Q: What does HSE give for Ag$_{2}$SeTe$_{2}$Zr (#36)?
A: The mean atomic volume is 27 Å3/atom.

Task: estimate the MACE-MPA-0 (machine-learned potential) result for BaLaCuO4 (I4mm) (+1% biaxial strain in the (001) plane).
Answer: mean atomic volume 15 Å3/atom

Task: estimate the HSE result for NiCuGa2 (I-4m2).
Answer: mean atomic volume 13 Å3/atom

Task: estimate the GGA-PBEsol result for C$_{6}$MoSi$_{2}$W$_{3}$ (#156).
Answer: mean atomic volume 12 Å3/atom

In the lab, unstrained NiGe (Pnma) shows a volume of 13.40 Å³/atom (diffraction).
Task: estimate the LDA result for orthorhombic nickel germanide (-1% uniaxial strain along [001]).
Answer: mean atomic volume 13 Å3/atom

Task: estimate the PET-OMAD-S (machine-learned potential) result for AgIn$_{3}$P$_{2}$Se$_{2}$ (#115).
Answer: mean atomic volume 26 Å3/atom

Task: estimate the MACE-MPA-0 (machine-learned potential) result for AuBaMg$_{2}$ (#160).
Answer: mean atomic volume 31 Å3/atom

Q: What does r2SCAN+D4 give for AlO$_{3}$PSr$_{3}$ (#194)?
A: The mean atomic volume is 21 Å3/atom.

Q: What does PET-OMAD-S (machine-learned potential) give for Cd$_{3}$HgS$_{3}$Te (#156)?
A: The mean atomic volume is 27 Å3/atom.

Q: What does PET-MAD-S 1.6 (machine-learned potential) give for Pb4MgS5 (R-3m)?
A: The mean atomic volume is 25 Å3/atom.

Task: estimate the r²SCAN result for Ta3Mn3Ir3Al2Tl (Imm2) (-1.5% biaxial strain in the (001) plane).
Answer: mean atomic volume 14 Å3/atom

Task: estimate the r²SCAN result for IrPt3Rh4 (R-3m) (at 3 GPa).
Answer: mean atomic volume 14 Å3/atom

Q: What does MACE-MPA-0 (machine-learned potential) give for SrAlGaSe4 (Ama2)?
A: The mean atomic volume is 28 Å3/atom.

Q: What does r2SCAN+rVV10 give for AgAsIn$_{2}$S$_{2}$ (#119)?
A: The mean atomic volume is 26 Å3/atom.

Task: estimate the optB86b-vdW result for C$_{6}$HfSi$_{3}$Ta$_{2}$ (#156).
Answer: mean atomic volume 13 Å3/atom

Experiment gives unstrained ZnO (P63mc) a volume of 11.80 Å³/atom (diffraction).
Q: What does r²SCAN give for zinc oxide (+1.6% biaxial strain in the (11-20) plane)?
A: The mean atomic volume is 12 Å3/atom.